First-principles data

At the MACE-MPA-0 (machine-learned potential) level, SrSnPb2 (space group P4/mmm) shows a Voigt–Reuss–Hill shear modulus of 17.34 GPa, a Hill-averaged Young's modulus of 44.35 GPa, a highest phonon frequency at q = 0 for the cell used in the calculation of 114.1 1/cm, a ν_VRH of 0.279, a longitudinal acoustic velocity (polycrystalline average) of 2.611 km/s and a polycrystalline shear wave velocity of 1.446 km/s.
At the PET-OMat-S (machine-learned potential) level, the point defect Vac_S⁰ (site 3 of 5) in Cd3Be3S5Se (space group P3m1) (supercell size: 36 atoms, reference: pure elements) shows a ΔEf of 4.09 eV.
According to PET-MAD-S 1.6 (machine-learned potential), PbSnSTe (space group R3m) has a V/N of 29.7 Å3/atom.
At the GGA-PBE level, E-phase TiNiSi shows a D_calc of 5.634 g/cm^3, an average distance from each atom to its closest neighbor of 2.401 Å, a lattice parameter along the a axis of 6.161 Å, a lattice parameter b of 3.665 Å, a cell parameter along the c axis of 7.031 Å and a mean separation ⟨d⟩ between silicon and its 9 closest neighbors of 2.488 Å. As measured, TiNiSi (Pnma) has a = 6.139 Å (powder, Guinier X-ray diffraction, on the paper's own axes).
According to r²SCAN, the point defect Vac_O⁰ (next to 2 Nb) in ordered KTa0.5Nb0.5O3 (space group P4/mmm) (supercell size: 30 atoms, reference: pure elements) has a ΔEf of 5.87 eV.
According to WC, Zn2GeSiN4 (space group Pc) has a formation enthalpy of -0.73 eV atom⁻¹.
At the GGA-PBE level, Al5GaN6 (space group P31m) shows a calculated widest band gap in the vicinity of the Fermi level of 3.622 eV and a calculated E_LUMO − E_HOMO of 3.622 eV.
At the GGA-PBE level, a (1 0 1) slab of anti-ThCr2Si2-type Ce2BiO2 (film thickness 7.7 Å) shows a magnetization M of 0.25 μ_B/atom.
According to HSE06@PBE, a (11-20) slab of alpha-lithium gallate (space group R-3m) (film thickness 7.2 Å) has a calculated Eg (direct) of 4.256 eV. Measurements on bulk LiGaO2 (orthorhombic, Pna21) find a band gap of 5.6 eV.
At the GGA-PBEsol level, PbAs2O6 (space group P-31m) shows a calculated Eg (direct) of 2.273 eV.
At the PET-OMat-S (machine-learned potential) level, ordered Ta0.5Nb0.5N (space group Amm2) shows a bulk modulus B of 332 GPa.
At the GGA-PBEsol level, a (10-10) slab of Al2Cu (space group P-3m1) (film thickness 7.4 Å) shows a surface energy γ of 1.16 J/m2.
According to GGA-PBEsol, B1 cadmium selenide has a bulk modulus B of 73 GPa. Measurements on it find a bulk modulus of 74 GPa (6-coordinate, high-pressure phase).
At the r²SCAN level, perovskite-type LaRh3B shows a lattice parameter along the a axis of 4.258 Å. When it is measured, a = 4.252 Å (cubic perovskite, 300 K, powder XRD).
According to PET-OMAD-S+D3(BJ) (machine-learned potential), a free-standing 2D crystal of In2Ga4Se3S3 (space group Cm) (1-layer) has a formation enthalpy of -0.48 eV atom⁻¹.
At the GGA-PBEsol level, gallium arsenide shows a longitudinal acoustic velocity (polycrystalline average) of 4.785 km/s, a polycrystalline shear wave velocity of 2.759 km/s and a Debye temperature ΘD from the average sound velocity of 320.0 K. Measurements on GaAs (F-43m) find a longitudinal speed of sound of 5.24 km/s, a transverse speed of sound of 3.35 km/s (300 K) and a Debye temperature of 344 K (cubic).